Within MACE-MPA-0 (machine-learned potential), BiSb3PO4Cl [Cm] is found to have a cell volume per atom of 19.3 A^3/atom. CrP [P63/mmc] was studied in SevenNet-l3i5 (machine-learned potential) (remark: doubtful: it relaxed to a cell whose proportions differ from the given one's by over 8%), where its cell volume per atom equals 11.7 A^3/atom. Measurements on CrP (Pnma) find a volume of 12.47 Å³/atom (diffraction).